When trigonal Mo2TiSe3Te3 (space group P3m1) is calculated with hybrid DFT (HSE06) (remark: doubtful: it includes the strain energy of another functional's geometry), the E_f is -0.46 eV/atom.
We ran hybrid DFT (HSE06) on Rb2ZnSnTe4 (space group I-42m) (on the lattice of Rb2CdSnTe4) and found that its calculated min. direct gap is 1.932 eV.
When tetragonal Ti2CrPt9 (space group P4/mmm) (-1% biaxial strain in the (110) plane) is calculated with DFT (PBEsol), the magnetic moment is 0.26 μB/atom.
When monoclinic C4H4O2 (space group P2_1) is calculated with HSE06+BSE, the Eb^exc of the direct-exciton ground state is 3.007 eV and the lowest optically allowed excitonic transition energy is 3.443 eV.
When C3H6N8O (space group P21/c) is calculated with rVV10, the V/N is 9.5 Å^3/atom. Measurements on C3H6N8O (P21/c) find a volume of 9.62 Å³/atom (116 K, diffraction).
When ZrTa2Fe3 (space group P4/mmm) (no spin) is calculated with DFT (PBEsol), the average DOS within approximately ±0.4 eV of the Fermi level is 1.062 states/eV per atom and the energy relative to the ferromagnetically initialized state is 43.02 meV per Fe atom.
When hexagonal Zr4O2SbS (space group P-6m2) is calculated with DFT (r2SCAN), the cell length a is 3.469 Å, the cell length c is 12.46 Å, the mass density is 7.042 g/cc, the average nearest-neighbor distance is 2.429 Å, the shortest Sb–neighbor distance in the first coordination shell is 2.962 Å and the maximum distance from Sb to its first-shell neighbors is 2.962 Å.
When Hf2ReMn3 (space group R-3m) is calculated with DFT (PBEsol) (remark: without LO-TO splitting), the highest-frequency Γ mode without LO–TO splitting is 341 cm-1.
We ran GFN1-xTB (tight binding) on SiBi4Te7 (space group P-3m1) (+0.75% biaxial strain in the (0001) plane) and found that its V/N is 28.6 Å^3/atom.
When monoclinic MgGa (space group C2/m) (-0.8% uniaxial strain along [001]) is calculated with DFT (PBEsol), the average DOS within approximately ±0.2 eV of the Fermi level is 0.369 states/eV per atom, the ⟨vF⟩ is 10.84 10⁵ m/s, the ΔE vs. the undeformed cell is 0.354 meV/atom and the longitudinal stress in uniaxial tension (+) or compression (−) is -0.577 GPa.
When SrRuO3 (space group I4/mcm) (+2.4% biaxial strain in the (100) plane, other dimensions held) is calculated with vdW-DF-C09, the calculated bandgap energy is 0.00 eV. As measured, unstrained SrRuO3 (phase not stated) has a band gap of 0 eV (metallic, no gap).
We ran PET-OMAD-S (machine-learned potential) on NaLiV2S4 (space group P-3m1) and found that its polycrystalline shear modulus in the Voigt-Reuss-Hill approximation is 53.67 GPa, its VRH Young's modulus is 132.5 GPa, its C11 is 174.0 GPa, its C12 is 56.08 GPa, its C13 is 38.33 GPa and its C33 is 141.0 GPa.
When CuAu-ordered CuInS2 (space group P-4m2) is calculated with r2SCAN0, the calculated bandgap energy is 2.12 eV. When CuInS2 (I-42d) is measured, the band gap is 1.53 eV (bulk).
We ran DFT (PBEsol) on tetragonal Au2InSb (space group P4/mmm) and found that its average DOS within approximately ±0.2 eV of the Fermi level is 0.381 states/eV per atom and its ⟨vF⟩ is 10.61 10⁵ m/s.
When ZnSnN2 (space group R3m) (started as R3m) is calculated with r2SCAN+rVV10, the calculated bandgap energy is 0.00 eV.
When orthorhombic Na2FeO4 (space group Cmcm) is calculated with DFT (PBEsol) (remark: doubtful), the average electron effective mass is 2.80 m0.